* LiCu$_2$SnS$_4$ (I-42m): r2SCAN V/N 20 Å³ per atom
* Hf$_2$Pt$_3$Al$_3$ (P6$_3$/mmc): PBE V/N 17 Å³ per atom
* NaAuTe$_2$ (P4/mbm): HSEsol V/N 30 Å³ per atom
* MgBe$_2$O$_3$ (Cc): r2SCAN V/N 8 Å³ per atom
* Cr$_4$FeGaSi$_2$ (I4/mcm): PBEsol V/N 12 Å³ per atom
* Ta$_6$Si$_2$B (Amm2): PBE V/N 16 Å³ per atom
* cubic perovskite KBeH$_3$: r2SCAN V/N 9 Å³ per atom [experiment: KBeH3 (P21/c): volume 16.82 Å³/atom (diffraction)]
* NbSBr (F-43m), NM calculation: r2SCAN+rVV10 V/N 22 Å³ per atom
* LiTaIrIn (F-43m): PBE V/N 16 Å³ per atom
* Tl$_4$Cd$_3$F$_{12}$ (R-3m): r2SCAN V/N 18 Å³ per atom
* Cu$_2$Be$_7$Te$_8$ (Pm): r2SCAN V/N 22 Å³ per atom
* ThFe2P2 (I4/mmm): PBE V/N 15 Å³ per atom
* SrRh$_2$Sb$_2$ (P4/nmm), NM calculation: r2SCAN V/N 22 Å³ per atom
* tetragonal AISe: r2SCAN V/N 28 Å³ per atom [experiment: volume 27.27 Å³/atom (diffraction)]
* Ba$_2$Cu$_3$O$_4$Cl$_2$ (I4/mmm): HSE06 V/N 20 Å³ per atom [experiment: volume 19.10 Å³/atom (diffraction)]
* Ho2S3 (R-3c): r2SCAN V/N 25 Å³ per atom
* K5NiOTe2 (P21): r2SCAN V/N 34 Å³ per atom
* Cu5Ni2O7 (P1): r2SCAN V/N 10 Å³ per atom
* Hf$_2$MnCo$_3$ (R-3m): PBE V/N 14 Å³ per atom
* Th$_3$Ir$_2$AuAl$_3$ (P-62m), NM calculation: r2SCAN V/N 21 Å³ per atom
* RbAgSe (P-6m2): r2SCAN+rVV10 V/N 29 Å³ per atom
* KNiO2 (Pmmn): r2SCAN+U V/N 14 Å³ per atom
* Y3Cu7S8 (P3m1): PBE V/N 18 Å³ per atom
* Fr$_3$InCl$_6$ (R-3c): r2SCAN+rVV10 V/N 39 Å³ per atom
* AgInI4 (C2): PBE V/N 65 Å³ per atom
* RuSi$_2$BP$_5$ (P1): PBE V/N 15 Å³ per atom
* TiMnB$_4$ (P6/mmm): r2SCAN V/N 8 Å³ per atom
* LaZnSn (P6$_3$mc): r2SCAN V/N 26 Å³ per atom
* Pr$_4$N$_2$Se$_3$ (C2/c): r2SCAN V/N 25 Å³ per atom [experiment: volume 24.10 Å³/atom (diffraction)]
* CsAsSO6 (Cmcm): r2SCAN+rVV10 V/N 16 Å³ per atom
* LaMnRuO6 (P312): r2SCAN V/N 13 Å³ per atom
* NiMn2F6 (P-31m): r2SCAN V/N 12 Å³ per atom